Simulation summary

* CaLu$_2$TiP$_4$ [P2/m, #10]: MACE-MPA-0 (machine-learned potential) lowest optical phonon at the zone centre (negative if imaginary) 65.92 cm⁻¹
* Ti5Cu4Al [P4/mmm]: MACE-MPA-0 (machine-learned potential) formation energy -0.1 eV per atom
* Sr2CaGa2As4 [C2/m]: PET-MAD-S 1.6 (machine-learned potential) volume 25 Å³ per atom
* Ca3LaSe4 [Cmmm], -1.5% uniaxial strain along [010]: PBEsol volume 25 Å³ per atom
* Ba$_3$CaGe$_2$O$_8$ [P-3m1, #164]: rigid-ion Morse (force field) shear modulus (Hill average) 39.13 GPa, Young's modulus (Hill average) 98.80 GPa, elastic constant C11 119.6 GPa, elastic constant C12 44.38 GPa, elastic constant C13 31.08 GPa, elastic constant C33 176.9 GPa
* LaBi$_2$O$_4$Cl [P4/mmm, #123]: r2SCAN lattice constant a 3.956 Å, lattice constant c 9.140 Å, density 7.620 g/cm³, mean distance to the nearest neighbour 2.428 Å, shortest distance from Cl to its first shell of neighbours 3.427 Å, longest distance from Cl to its first shell of neighbours 3.956 Å [observed: a = 3.955, c = 9.127 Å (X-ray and neutron powder diffraction)]
* NbSI$_2$ [C2, #5]: TASK calculated smallest direct gap 1.010 eV
* C$_8$H$_{26}$Al$_2$N$_4$ [P-1, #2], biaxial ε$_∥$ = +1%, (001) plane: r2SCANh calculated smallest direct gap 4.973 eV
* L12 Ni3Sn [Pm-3m]: SevenNet-l3i5 (machine-learned potential) volume 13 Å³ per atom [observed: volume = 13.03 Å³/atom (diffraction)]
* KZrS$_2$ [R-3m, #166]: PET-OMAD-S (machine-learned potential) formation energy -1.6 eV per atom
* MnIrO4 [P2/m], -1% biaxial strain in the (100) plane: LDA density of states within about 0.2 eV of the Fermi level 0.500 states/eV per atom, spin polarisation near the Fermi level 33.49 %, largest spin moment on one atom 2.638 μB
* TiWMn [I4mm], +2% biaxial strain in the (110) plane: r2SCAN calculated band gap 0.0 eV
* L12 TiPt3 [Pm-3m]: r2SCAN reflectance at 589 nm 61.60 %, refractive index at 589 nm 5.420, extinction coefficient at 589 nm 3.904, refractive index at 193 nm 1.262, extinction coefficient at 193 nm 1.894
* CaAg6Ga2 [P4/mmm]: MACE-MPA-0 (machine-learned potential) (remark: doubtful: it relaxed to a cell whose proportions differ from the given one's by over 8%) lowest optical phonon at the zone centre (negative if imaginary) 54.20 cm⁻¹
* Co2P2O7 [C2/m]: MS0 (remark: doubtful: it includes the strain energy of another functional's geometry) formation energy -2.1 eV per atom
* Ba$_2$Lu$_2$O$_5$ [P4/mmm, #123], pressure: 20 GPa: HSE06 lattice constant a 4.191 Å, lattice constant c 7.620 Å, density 8.740 g/cm³, mean distance to the nearest neighbour 2.219 Å, mean distance from the Lu site to its 5 nearest neighbours 2.083 Å
* Mg2Al2ZnS6 [C2/m]: PBEsol formation energy -1.1 eV per atom
* Ru3Ni2Si5 [R-3m]: PBEsol density of states within about 0.2 eV of the Fermi level 0.733 states/eV per atom
* NiAuCo3In [P-6m2]: PET-OMat-S (machine-learned potential) formation energy 0.2 eV per atom
* PuNTe [P4/nmm]: HSE06 calculated band gap 0.0 eV
* Mn$_2$Co$_4$AlGe [P4/mmm, #123], under uniaxial strain of +3% in the [001] direction, other dimensions fixed: LDA density of states within about 0.2 eV of the Fermi level 0.448 states/eV per atom, spin polarisation near the Fermi level 89.83 %, largest spin moment on one atom 2.770 μB
* MgMn$_2$Rh$_3$ [P4/mmm, #123]: r2SCAN+SOC net magnetic moment 1.4 μB per atom
* SrVMnP2 [I-4m2]: PET-OMat-S (machine-learned potential) shear modulus (Hill average) 38.77 GPa, Young's modulus (Hill average) 94.45 GPa, elastic constant C11 93.53 GPa, elastic constant C12 29.67 GPa, elastic constant C13 38.27 GPa, elastic constant C33 105.8 GPa
* germanium selenide [P6$_3$/mmc, #194], biaxial ε$_∥$ = -1.2%, (10-10) plane: PBEsol density of states within about 0.2 eV of the Fermi level 0.247 states/eV per atom, mean Fermi velocity 4.898 10⁵ m/s, energy relative to the unstrained cell 1.992 meV/atom, mean in-plane stress, positive in tension -1.228 GPa